DFT results

Neutral In on the Ga site (InGa) (site 3 of 6) in In₂Ga₆P₃As₅ (space group P1, triclinic) (relative to the pure elements, supercell of 32 atoms) was studied in r2SCAN+D3(BJ)+SOC (remark: doubtful: it includes the strain energy of another functional's geometry), where its E_f equals 0.3 eV.
Al substituting for Si in LaAg2Si2 (space group I4/mmm) (1 in 10) was studied in r2SCAN, where its DOS near E_F (about ±0.4 eV) equals 0.275 states/eV per atom.
Within PBEsol, the (10-10) surface of ZrNiAuAl (space group P-3m1) (3.7 Å film) is found to have an electron work function of 3.9 eV.
Within HSE06, the (112̄0) facet of ordered ScTe₀.₅Se₀.₅ (space group P6̄m2, hexagonal) (thickness t = 5.8 Å) is found to have a DOS near E_F (about ±0.2 eV) of 0.396 states/eV per atom.
Within HSE06, Pb4SnSe4Te (space group Cm) is found to have a calculated smallest direct gap of 0.639 eV. In the lab, Pb4SnSe4Te (alloy, Fm-3m) shows a band gap of 0.14 eV (300 K, handbook value).
Within r2SCAN, La3YSi4 (space group Amm2) is found to have a mean atomic volume of 25 Å3/atom.
The (100) facet of Co₃PtPd₂ (space group C2/m, monoclinic) (thickness t = 5.5 Å) was studied in PBEsol, where its electron work function equals 4.9 eV.
Within HSE06, the (11-20) surface of Cd3Zn2S2Te3 (space group R3m) (8.5 Å film) is found to have an electron affinity χ of 3.6 eV.
A neutral vacant As site (VAs) in CaAsP₂ (space group P1̄, triclinic) (relative to the pure elements, supercell of 32 atoms) was studied in HSE06 (remark: doubtful: it includes the strain energy of another functional's geometry), where its E_f equals 1.4 eV.
Within optB88-vdW, a neutral vacant Nb site (Va_Nb) (site 2 of 2) in Nb₂MoVS₈ (space group Pmm2, orthorhombic) (supercell of 24 atoms) is found to have a DOS near E_F (about ±0.4 eV) of 0.580 states/eV per atom, a degree of spin polarisation around E_F of 5.53 %, a total magnetization of the cell of 0.921 μB and a highest spin magnetic moment among all atomic sites of 0.437 μB.
Te substituting for Bi in In3Bi3Se8 (space group R-3m) (1 in 6) was studied in MACE-MPA-0 (machine-learned potential), where its substitution energy equals 1.5 eV.
Sr₂PbS₃ (space group C2/c, monoclinic) was studied in LDA, where its mean atomic volume equals 26 Å3/atom.